Calculated properties

r2SCAN+rVV10 predicts that In2Se3 (C2) has a cell volume per atom of 26 Å³/atom. As measured, In2Se3 (R-3m) has a volume of 27.85 Å³/atom (diffraction).
r2SCAN with the gap of HSE06, with independent particles predicts that AlBS3 (Cmc21) has a largest principal static electronic refractive index n(0) of 2.60 and a single-oscillator energy E0 of 5.4 eV.
DFT (r2SCAN) gives Pb2Be4O7 (P63mc) a mass per unit volume of 7.38 g/cm³, a formation energy ΔEcp relative to the most competing phases of 32 meV atom⁻¹ and a cohesive energy of 5.36 eV per atom.
r2SCAN+U gives the (001) facet of Ga2NiO4 (Imma) an ionization potential of 8.1 eV.